* Ga1 N1: r²SCAN volume per atom 11.4 A^3/atom; vs lab value: volume = 11.52 Å³/atom (diffraction)
* monoclinic As2 Ga2 In3 Sb3 in Cm, uniaxially strained by +0.75% along [100]: PBEsol largest As–ligand distance in the first coordination shell 2.658 Å, avg. transverse strain ε_T -0.175 %
* CaLa2Te4 in I-42d: r²SCAN volume per atom 32.6 A^3/atom
* hexagonal ZnS, initial structure: wurtzite: SevenNet-l3i5 (machine-learned potential) ΔE relative to P63mc 6.67 meV per atom
* cotunnite (PbCl2) in Pnma: PBEsol (remark: without LO-TO splitting) highest optical phonon frequency at Γ 219 cm⁻¹
* KLaHfPbO6 in F-43m, on the lattice of KLaHfTiO6: PBEsol calculated min. direct gap 3.092 eV
* tetragonal I1 Na1 Si1 Sr2 in P4mm: AM05+SOC calculated electronic band gap 0.00 eV
* tetragonal Ag4 O4 V1 in I-4, ε_biax = +0.5% in the (100) plane: PET-OMat-S (machine-learned potential) E(ε) − E(0) 0.218 meV per atom, mean biaxial stress (tension positive) 0.435 GPa
* tetragonal F2 In1 N2 Ta1 in P-4m2: rev-vdW-DF2 direction-averaged hole mass m_h (harmonic mean) 0.555 m_e
* rhombohedral Cd1 Mn1 Te2 in R-3m: PBE magnetic moment per atom 0.00 Bohr magnetons per atom
* triclinic C4 Ta3 W1 in P-1, C2/m ordering, 42% unlike pairs: PBE volume per atom 11.0 A^3/atom
* hexagonal Al1 As3 Ga2 in P63mc: r²SCAN formation energy -0.50 eV per atom
* trigonal Ge1 Se1 Sn2 Te2 in P3m1, sheared by +3% between the [1-100] and [0001] axes: PBE0@PBE calculated min. direct gap 1.001 eV
* trigonal Al2 As1 Sb1 in P3m1: PET-MAD-S 1.6 (machine-learned potential) shear modulus (VRH average) 32.12 GPa, Hill-averaged Young's modulus 81.49 GPa, C11 103.3 GPa, C12 39.85 GPa, C13 28.72 GPa, C33 127.1 GPa
* As1 Bi1 Se1 Te2, sheet, using the BiInSeTe2 cell parameters: HSE03 calculated electronic band gap 0.69 eV
* trigonal Al1 In2 P3 in P3m1: PBEsol C33 137.9 GPa, C44 31.39 GPa, Poisson's ratio from the Hill-averaged bulk and shear moduli 0.287, calculated Vickers hardness (empirical relation) 5.407 GPa, longitudinal sound velocity v_l (polycrystalline) 5.418 km s⁻¹, transverse wave speed c_T in a polycrystalline solid 2.959 km s⁻¹
* LiTmLa2Ni3 in Cmcm: PBE unit-cell parameter a 3.852 Å, unit-cell parameter b 10.24 Å, c lattice constant 14.71 Å
* orthorhombic Mo1 W1 in Cmm2: CHGNet 0.3.0 (machine-learned potential) volume per atom 16.1 A^3/atom
* monoclinic As1 Ga6 P5 in Cm: MACE-MPA-0 (machine-learned potential) volume per atom 21.1 A^3/atom
* hexagonal BaTiS3 in P63/mmc: r²SCAN unit-cell parameter a 6.777 Å, c lattice constant 5.845 Å, mass per unit volume 4.019 g cm⁻³, mean nearest-neighbor separation 2.619 Å; vs lab value: a = 6.756, c = 5.798 Å (diffraction)
* trigonal Al4 As1 Ga4 P7 in P3m1, uniaxially strained by -0.5% along [0001]: PBE0@PBE calculated min. direct gap 2.711 eV
* orthorhombic As1 Cs1 I4 in Cmmm: PET-MAD-S 1.6 (machine-learned potential) formation energy -0.78 eV per atom
* MoWO5 in Cmmm: vdW-DF-cx+U DOS within ~0.4 eV of E_F 0.329 states/eV per atom
* monoclinic Al1 As1 In3 P3 in Pm: PBE formation energy -0.31 eV per atom